Calculated properties

2H-ScCuO2 (P63/mmc), at 5 GPa | mBEEF | average volume per atom: 12.6 A^3/atom; vs expt.: ScCuO2 (P63/mmc) at ambient pressure: volume = 12.77 Å³/atom (50 K, diffraction)
hexagonal Nb2ZnC (P6_3/mmc), (10-10)-plane biaxial strain: +2% | HSE06 | lowest ω_opt(Γ) (< 0 if imaginary): 64.89 cm^-1